Y2Si3O3N4 [P-421m] | an estimate of Ce³⁺'s light (PBEsol ΔSCF and a learned potential's force constants, scaled to measurement) | estimated photon energy of 5d → 4f emission from trivalent cerium 2.64 eV
Ca2P2Se6 [P21/c] | an estimate of Ce³⁺'s light (r2SCAN+U ΔSCF and a learned potential's force constants, scaled to measurement) | estimated photon energy of 5d → 4f emission from trivalent cerium 2.49 eV
Rb2SrBr4 [Cmce] | an estimate of Ce³⁺'s light (r2SCAN+U ΔSCF and a learned potential's force constants, scaled to measurement) (remark: in a strongly distorted host) | estimated photon energy of 5d → 4f emission from trivalent cerium 3.28 eV
barium aluminum pentafluoride [P212121, orthorhombic] | an estimate of Ce³⁺'s light (r2SCAN+U ΔSCF and a learned potential's force constants, scaled to measurement) | estimated photon energy of 5d → 4f emission from trivalent cerium 4.38 eV